First-principles data

At the HSE06 level, ordered Hf0.25Zr0.5Ti0.25O2 (I-4, no. 82) shows a theoretical widest gap near the Fermi level of 5.079 eV and a theoretical gap between filled and empty levels of 5.079 eV.
At the PBE level, a neutral N vacancy (site 2 of 2) in GaAl2N3 (Immm) (30-atom cell) (remark: doubtful: the moment doesn't fit the electron count, so bands are partly filled on this k-mesh) shows a net spin moment of the cell of 0.881 μB and a largest spin moment on one atom of 0.165 μB.
According to PBEsol, Li7Sn2 (Cmmm) has a lattice constant a of 9.709 Å, a lattice constant b of 13.71 Å and a lattice constant c of 4.662 Å. In experiments on it, a = 9.8, b = 13.8, c = 4.75 Å (diffraction, on the paper's own axes).
According to HSE06, V_{O} (q = 0) (3-fold site) in BiSbO4 (bismuth antimonate) (Cmmm, no. 65) (cell size N_atoms = 24) has a theoretical widest gap near the Fermi level of 2.158 eV and a theoretical gap between filled and empty levels of 2.158 eV.
At the PBE level, calcium lanthanum copper germanide (CaLaCu4Ge4) (C2/m, no. 12) shows a density of states within about 0.4 eV of the Fermi level of 0.335 states/eV per atom.
At the PBE level, the (11-20) surface of TiNbAlC (P-6m2) (6.1 Å film) (remark: doubtful: it includes the strain energy of another functional's geometry) shows a surface energy of 2.57 J/m².
At the r²SCAN level, AlInN2 (R3m) shows a volume of 12.9 Å³ per atom.
At the rev-vdW-DF2 level, ordered SnS0.5SeTe0.5 (Pm, no. 6) shows a volume of 26.9 Å³ per atom.
According to PBEsol, ordered In0.75Ga0.25Sb0.75P0.25 (Pm, no. 6) has a shear modulus (Hill average) of 22.18 GPa, a Young's modulus (Hill average) of 57.70 GPa, a highest zone-centre vibration of the computed cell of 282.9 cm⁻¹, an energy of mixing from In3GaSb4 and In3GaP4 in the Amm2 structure of 40.00 meV/atom, a Poisson's ratio (Hill average) of 0.301 and a Vickers hardness (empirical estimate) of 3.349 GPa.
According to PBEsol, lithium tantalum oxide (Li7TaO6) (R3, no. 146) has a theoretical widest gap near the Fermi level of 4.646 eV and a theoretical gap between filled and empty levels of 4.646 eV.
At the PBEsol level, the (001) surface plane of Zintl phase sodium thallide (5.6 Å thick) shows a mean distance to the nearest neighbour of 3.235 Å, a distance between the film's outermost nuclei of 4.237 Å and a shortest distance between two atoms of 3.163 Å.
According to LDA, the (0001) surface of hcp Pb (P63/mmc) (11.7 Å film) has a work function of 4.00 eV. In experiments on Pb (Fm-3m), the work function is 3.97 eV (photoelectric).
According to revTPSS, Mg3ZnO4 (Pm-3m) has a theoretical widest gap near the Fermi level of 2.338 eV and a theoretical gap between filled and empty levels of 2.338 eV.
At the HSE06@PBE level, a 2D sheet of W2MoTeS3Se2 shows a theoretical band gap of 1.97 eV.
At the MS2 level, the (10-10) surface plane of HfN (hafnium mononitride) (P6_3/mmc, no. 194) (8.2 Å thick) shows a work function of 3.81 eV. Experiment gives HfN (Fm-3m) a work function of 3.7 eV.
According to rVV10, GeSb2Se2Te2 (Cm, no. 8) has a volume of 29.9 Å³ per atom.
At the PBEsol level, Hg_{Se} (q = 0) in Hg3Zn2CdS3Se3 (P31m, no. 157) (36-atom cell, μ_i = μ_i(pure element)) shows a formation energy of 2.54 eV.
According to PBE, a 2D sheet of ordered GaTe0.5S0.5 (remark: doubtful) has an ionization energy of 5.66 eV.
At the LDA level, the (010) surface of K4HfCS6 (Imm2) (17.0 Å film) (remark: doubtful: it includes the strain energy of another functional's geometry) shows a surface energy of 0.30 J/m².
At the r²SCAN level, the (001) surface of AlN (Fm-3m) (10.1 Å film) shows a surface energy of 1.55 J/m².
According to PBE+D3(BJ), Bi_{Pt} (site 2 of 2) in SnPtS2Se2 (P3m1, no. 156) (Bi doping level: 16.7%) (remark: doubtful) has a net spin moment of the cell of 0.136 μB and a largest spin moment on one atom of 0.014 μB.
At the r²SCAN level, S_{Cl} in ordered KCl0.5Br0.5 (R-3m, no. 166) (sublattice concentration 1/7) shows a lattice constant a of 4.596 Å, a lattice constant c of 22.14 Å, a mean distance from the doped site to its 6 nearest neighbours of 3.246 Å and a change in volume per atom of 0.704 %.
At the PBE level, palladium chromium oxide (PdCrO2) (C2/m, no. 12) shows a density of states within about 0.4 eV of the Fermi level of 0.269 states/eV per atom and a largest spin moment on one atom of 2.373 μB. In experiments on PdCrO2 (R-3m), the ordered moment is 2.2 μB (for Cr, at 2 K, by neutron diffraction, on a single crystal).
According to PBEsol, PbAs2O6 (P-31m, no. 162) has a formation energy of -1.32 eV per atom.
According to LDA, ordered Mg3PSb0.5As0.5 (C2/m, no. 12) has a theoretical band gap of 0.00 eV.
According to PBEsol, the (100) surface plane of Ruddlesden–Popper KLaTiO4 (5.7 Å thick) has an electron affinity of 1.92 eV.
At the PBE level, the (110) surface of Ta2W2Mo (I4mm) (6.8 Å film) shows a work function of 4.72 eV.
At the PBE level, intermetallic Sc2NiAl3 (P-3m1, no. 164) (remark: doubtful: it includes the strain energy of another functional's geometry) shows an energy of mixing from ScAl and NiAl in the Pm-3m structure of 138.4 meV/atom.
At the PBEsol level, a (100)-oriented slab of intermetallic TiAl4 (around 11 Å thick, {210} surface in the parent cubic setting) shows a density of states within about 0.2 eV of the Fermi level of 0.556 states/eV per atom.
According to PBE, ordered SnAs0.75P0.25 (Pm-3m, no. 221) has a lattice constant a of 5.756 Å.
At the PET-MAD-S 1.6 (machine-learned potential) level, hafnium titanium nitride (HfTi2N3) (I4/mmm, no. 139) shows an elastic constant C44 of 111.2 GPa, a Poisson's ratio (Hill average) of 0.245, a longitudinal speed of sound in a polycrystal of 7.185 km/s, a transverse speed of sound in a polycrystal of 4.174 km/s and an elastic Debye temperature of 632.1 K.
According to WC, sodium gold silver oxide (Na6AuAgO4) (Cmmm, no. 65) (remark: doubtful: it includes the strain energy of another functional's geometry) has a formation energy of -1.10 eV per atom.